Computed values

| Compound | Symmetry | System | Method | Remark | Result | lab value |
|---|---|---|---|---|---|---|
| MgZnO2 | C2/m | neutral Zn vacancy, 48-atom cell | r²SCAN | - | largest spin moment on one atom 0.144 μB | - |
| Ba3 Fe2 O9 Ti1 | P-3m1, #164 | - | LAK | - | largest spin moment on one atom 3.922 μB | - |
| trirutile cobalt tantalate | - | (0 0 1) slab, 18.0 Å thin film | PBEsol | - | largest spin moment on one atom 2.544 μB | - |
| CdCl2-type manganese chloride | - | 2D form, number of layers: 2 | rev-vdW-DF2 | not the ground state | largest spin moment on one atom 4.436 μB | - |
| Fe1 Ni1 O2 | P4/mmm, #123 | - | LDA | - | largest spin moment on one atom 3.643 μB | - |
| ordered SiAs$_{0.5}$P$_{0.5}$ | - | neutral arsenic vacancy defect (v$_\text{As}$) (site 3 of 3) in a sheet, supercell of 36 atoms | HSE03 | - | largest spin moment on one atom 0.144 μB | - |
| CuCrS2 | R3m | - | LDA | - | largest spin moment on one atom 2.803 μB | ordered moment 2.37 μB (for Cr, by neutron diffraction) |
| Ag1 P2 Se6 V1 | C2, #5 | 2D form, number of layers: 2 | r2SCAN+D3(BJ) | - | largest spin moment on one atom 1.960 μB | - |
| LiBa3Ru2O9 | P63/mmc | - | HSEsol | not the ground state | largest spin moment on one atom 1.263 μB | - |
| Co2 Fe3 | Fmmm, #69 | (0 1 0) slab, 7.9 Å thin film | PBEsol | - | largest spin moment on one atom 2.843 μB | - |
| AlNi5 | C2/m | - | PBE | - | largest spin moment on one atom 0.218 μB; Drude plasma energy (mean over directions) 4.255 eV; resistivity times mean free path, ρλ (mean over directions) 7.787 10⁻¹⁶ Ω m²; energy of mixing from Al and Ni in the Fm-3m structure -270.6 meV/atom | - |
| gallium(II) telluride | - | neutral gallium on the tellurium site (Ga$_\text{Te}$) in a sheet, supercell of 36 atoms | PW91 | - | largest spin moment on one atom 0.246 μB | - |
| ZnCr2S4 | I41/amd | - | vdW-DF-C09 | - | largest spin moment on one atom 3.018 μB | - |
| LiCrSSe | R3m | (11-20) surface, 3.6 Å film | r²SCAN | - | largest spin moment on one atom 3.141 μB | - |
| Bi1 Br6 Sb1 | R3, #146 | silicon on the bismuth site (Si$_\text{Bi}$), 1 out of 4 | LDA | - | largest spin moment on one atom 0.397 μB | - |
| Hf2 O8 Ti1 V1 | P1, #1 | - | r2SCAN+D3(BJ) | - | largest spin moment on one atom 0.745 μB | - |
| O4 Ta1 Ti1 | Cmmm, #65 | (0 1 0) slab, 6.8 Å thin film | PBE | - | largest spin moment on one atom 0.742 μB | - |
| TiGaCl6 | R3 | sheet, 1 layer | PBEsol | - | largest spin moment on one atom 0.620 μB | - |
| S2 Se2 Sn1 V1 | - | 2D form | LDA | - | largest spin moment on one atom 0.002 μB | - |
| F4 Fe1 Mg1 | Cmmm, #65 | - | PBE+U | - | largest spin moment on one atom 3.622 μB | - |
| Cr4 Ge1 Se12 Si2 Sn1 | - | 2D form | HSE06 | - | largest spin moment on one atom 3.282 μB | - |
| VF3 | R-3c | - | PBE | - | largest spin moment on one atom 1.840 μB | - |
| half-Heusler ZrCoBi | - | neutral zirconium on the cobalt site (Zr$_\text{Co}$), supercell of 24 atoms | PBE | - | largest spin moment on one atom 0.740 μB | - |
| L12 Ni$_3$Fe | Pm-3m, #221 | (1 1 1) slab, 8.2 Å thin film | PBE | - | largest spin moment on one atom 2.958 μB | - |